## BaNi2Sb4 (space group Fddd, #70)
DFT (r2SCAN) results
average volume per atom: 27.4 Å^3/atom

## TmCoIn5 (space group P4/mmm, #123)
DFT (r2SCAN) results
average volume per atom: 21.6 Å^3/atom

## Ti6MoCo5 (space group P4/mmm, #123)
DFT (r2SCAN) results
average volume per atom: 13.8 Å^3/atom

## C2H6PONSCl2 (space group P-1, #2)
r2SCAN+rVV10 results
average volume per atom: 12.7 Å^3/atom
measured: volume = 13.27 Å³/atom (143 K, diffraction)

## Pt3In4 (space group R-3m, #166)
DFT (r2SCAN) results
average volume per atom: 21.1 Å^3/atom

## Sc2O3 (scandium oxide) (space group R-3c, #167)
SCAN results
average volume per atom: 11.6 Å^3/atom
measured: Sc2O3 (Ia-3): volume = 11.89 Å³/atom (296 K, diffraction)

## paraelectric SbSI (space group Pnma)
r2SCAN+rVV10 results
average volume per atom: 30.1 Å^3/atom
measured: volume = 29.73 Å³/atom (diffraction)

## CuZn2AlTe4 (space group I-42m, #121)
r2SCAN+rVV10 results
average volume per atom: 27.6 Å^3/atom

## Bi2FeO6 (space group P321, #150)
DFT (r2SCAN) results
average volume per atom: 13.0 Å^3/atom

## TaCo4Be3 (space group P4/mmm, #123)
DFT (r2SCAN) results
average volume per atom: 10.0 Å^3/atom

## MnNi4Ga3 (space group P4/mmm, #123)
DFT (r2SCAN) results
average volume per atom: 12.0 Å^3/atom

## ilmenite-type MgMnO3
DFT (r2SCAN) results
average volume per atom: 9.6 Å^3/atom

## C40 HfSn2
DFT (r2SCAN) results
average volume per atom: 22.3 Å^3/atom

## BaMg2RhH8 (space group P42/mmc)
DFT (r2SCAN) results
average volume per atom: 11.0 Å^3/atom

## BaNdEuNbO6 (space group P-1, #2)
DFT (r2SCAN) results
average volume per atom: 15.2 Å^3/atom

## CsFeF3 (space group C2/c, #15)
r2SCAN+U results
average volume per atom: 16.3 Å^3/atom
measured: CsFeF3 (P63/mmc): volume = 16.31 Å³/atom (diffraction)

## BaCo5P3 (space group Cmcm, #63)
DFT (r2SCAN) results
average volume per atom: 13.7 Å^3/atom

## inverse Heusler Fe2CoSi (space group F-43m, #216)
DFT (PBEsol) results
average volume per atom: 10.6 Å^3/atom

## lacunar spinel GeV4S8
DFT (r2SCAN) results
average volume per atom: 18.1 Å^3/atom

## Ti3Al2O (space group P4132)
DFT (r2SCAN) results
average volume per atom: 13.6 Å^3/atom

## SrB2C2 (space group I4/mcm, #140)
DFT (r2SCAN) results
average volume per atom: 11.8 Å^3/atom

## Na2MnTiS4 (space group P2/m, #10)
DFT (r2SCAN) results
average volume per atom: 18.7 Å^3/atom

## RbNaCdO2 (space group C2/m, #12)
DFT (r2SCAN) results
average volume per atom: 17.8 Å^3/atom

## K2Mo2O7 (potassium dimolybdate) (space group P-1, #2)
r2SCAN+U results
average volume per atom: 16.0 Å^3/atom
measured: volume = 15.79 Å³/atom (diffraction)

## BaRuO4 (space group P21/c, #14)
DFT (r2SCAN) results
average volume per atom: 17.2 Å^3/atom

## PbTe (lead telluride) (space group P63/mmc, #194)
r2SCAN+rVV10 results
average volume per atom: 34.9 Å^3/atom
measured: PbTe (Fm-3m): volume = 33.73 Å³/atom (diffraction)

## Y2Se3 (space group Fddd)
r2SCAN+rVV10 results
average volume per atom: 28.6 Å^3/atom

## SrV3O8 (space group Cm, #8)
DFT (r2SCAN) results
average volume per atom: 12.2 Å^3/atom

## Fe2Ir3 (space group I4/mmm, #139)
DFT (r2SCAN) results
average volume per atom: 13.4 Å^3/atom

## Nb3In2C (space group P4132)
DFT (r2SCAN) results
average volume per atom: 16.4 Å^3/atom

## CaGe(BO3)2 (space group R-3)
DFT (r2SCAN) results
average volume per atom: 10.0 Å^3/atom

## InGeS3 (space group P-31m, #162)
DFT (r2SCAN) results
average volume per atom: 23.7 Å^3/atom